crystal, space group, case, method, remark, top optical phonon [cm⁻¹], experiment
ZnS, P3m1, -0.5% biaxial strain in the (10-10) plane, PET-OMAD-S+D3(BJ) (machine-learned potential), without LO-TO splitting, 355, unstrained ZnS (F-43m): highest zone-centre phonon 276.9 cm⁻¹ (inelastic neutron scattering at room temperature)
VMo₂, No. 139, -, DFT-PBEsol, without LO-TO splitting, 301, -
PtNi₅, No. 187, "(0001) biaxial strain, ε = +1.5%", PET-OMat-S (machine-learned potential), without LO-TO splitting, 281, -
Nb4Mn, I4/m, -, BEEF-vdW, without LO-TO splitting, 248, -
ThOHCl, No. 166, -, SevenNet-0+D3(BJ) (machine-learned potential), without LO-TO splitting, 1454, -
ZrVSn, I4/mmm, -, PET-MAD-S 1.6 (machine-learned potential), without LO-TO splitting, 267, -
Pd₂InCu₃, No. 123, -, PET-OMat-S (machine-learned potential), without LO-TO splitting, 193, -
YFI₂, No. 194, "(112̄0) biaxial strain, ε = +1.5%", r2SCAN+D3(BJ), without LO-TO splitting, 298, -